DFT results

T2-MgAl2C2 [P-3m1], +2% uniaxial strain along [11-20], other dimensions held; GGA-PBEsol (remark: doubtful); hole mass (harmonic mean over directions): 0.639 m_e
zinc telluride (ZnTe); PBE+U; hole mass (harmonic mean over directions): 0.205 m_e [measured: hole mass = 0.65 m_e (298 K)]
KInTe2 [I4/mcm]; GGA-PBEsol; hole mass (harmonic mean over directions): 0.573 m_e; shear modulus (Hill average): 11.73 GPa; Young's modulus (Hill average): 29.25 GPa; elastic constant C11: 31.95 GPa; elastic constant C12: 12.45 GPa
Sr2ZnAs2 [I4/mmm]; r2SCAN meta-GGA; hole mass (harmonic mean over directions): 0.389 m_e
TiNiGe half-Heusler; GGA-PBEsol; hole mass (harmonic mean over directions): 0.877 m_e; shear modulus (Hill average): 90.35 GPa; Young's modulus (Hill average): 228.1 GPa; elastic constant C11: 263.8 GPa; elastic constant C12: 108.2 GPa
KS3Br [R3m]; SCAN; hole mass (harmonic mean over directions): 2.998 m_e
rock salt barium selenide, at 3 GPa; optB88-vdW; hole mass (harmonic mean over directions): 0.414 m_e
cubic boron arsenide; GGA-PBEsol; hole mass (harmonic mean over directions): 0.234 m_e
KAg3Br4 [Pm-3m]; DFT-LDA; hole mass (harmonic mean over directions): 0.617 m_e
Zn2STe [P3m1], at 0.5 GPa; DFT-LDA; hole mass (harmonic mean over directions): 0.251 m_e
InBN2 [P-4m2]; GGA-PBEsol; hole mass (harmonic mean over directions): 0.294 m_e; shear modulus (Hill average): 114.0 GPa; Young's modulus (Hill average): 291.6 GPa; highest zone-centre vibration of the computed cell: 881.1 cm⁻¹; Poisson's ratio (Hill average): 0.279; longitudinal speed of sound in a polycrystal: 7.599 km/s
InGaBP3 [Imm2]; r2SCAN meta-GGA; hole mass (harmonic mean over directions): 0.234 m_e
sodium azide (NaN3) [R-3m]; WC; hole mass (harmonic mean over directions): 2.277 m_e
SiGeO4 [I4_1md]; GGA-PBE; hole mass (harmonic mean over directions): 1.309 m_e; energy of mixing from GeO2 and SiO2 in the P42/mnm structure: 28.66 meV/atom
AlBNAs [R3m]; mBJ; hole mass (harmonic mean over directions): 0.326 m_e
GaAl2BN4 [I-42m], biaxially strained by -0.8% in the (100) plane; DFT-LDA; hole mass (harmonic mean over directions): 0.624 m_e
BeZn3S4 [P-43m]; rSCAN; hole mass (harmonic mean over directions): 0.478 m_e
AlBN2 [P-4m2], +4.5% [001]/[100] shear strain; TPSS; hole mass (harmonic mean over directions): 1.256 m_e
Ga2AlN3 [I-4m2]; PBEsol+D3; hole mass (harmonic mean over directions): 0.459 m_e
rutile hafnia; PW91; hole mass (harmonic mean over directions): 1.905 m_e
HfPtSi [F-43m]; DFT-LDA; hole mass (harmonic mean over directions): 0.440 m_e
ScAgSe2 [P-3m1], biaxially strained by +1.5% in the (0001) plane; AM05; hole mass (harmonic mean over directions): 0.243 m_e; energy relative to the unstrained cell: 3.345 meV/atom; mean in-plane stress, positive in tension: 1.668 GPa
cadmium telluride (CdTe); GGA-PBEsol; hole mass (harmonic mean over directions): 0.136 m_e [measured: hole mass = 0.72 mₑ (of the heavy hole)]
α-lithium aluminum oxide, biaxially strained by +1.6% in the (11-20) plane; GGA-PBE (remark: doubtful); hole mass (harmonic mean over directions): 1.708 m_e
zinc blende cuprous chloride; GGA-PBE; hole mass (harmonic mean over directions): 0.759 m_e [measured: hole mass = 2.01 m_e (from emission band temperature shift, exciton-electron collision emission)]
GaBP2 [P3m1]; LDA (VWN) (remark: doubtful: the gap is so narrow that the bands may be inverted); hole mass (harmonic mean over directions): 0.318 m_e
YScN2 [P3m1], constrained to the YAlN2 lattice; DFT-LDA; hole mass (harmonic mean over directions): 1.774 m_e
ScGaN2 [R3m]; rSCAN; hole mass (harmonic mean over directions): 0.828 m_e
antifluorite rubidium telluride [Fm-3m]; PBEsol+D3 (remark: doubtful); hole mass (harmonic mean over directions): 2.086 m_e
MgZnTe2 [P-4m2], +1% biaxial strain in the (001) plane, other dimensions held; WC; hole mass (harmonic mean over directions): 0.275 m_e
AgGaTe2 [I-42d]; DFT-LDA (remark: doubtful: the gap is so narrow that the bands may be inverted); hole mass (harmonic mean over directions): 0.073 m_e
ZrSiC2 [R3m], uniaxial [0001] strain of +0.75%; GGA-PBE; hole mass (harmonic mean over directions): 0.761 m_e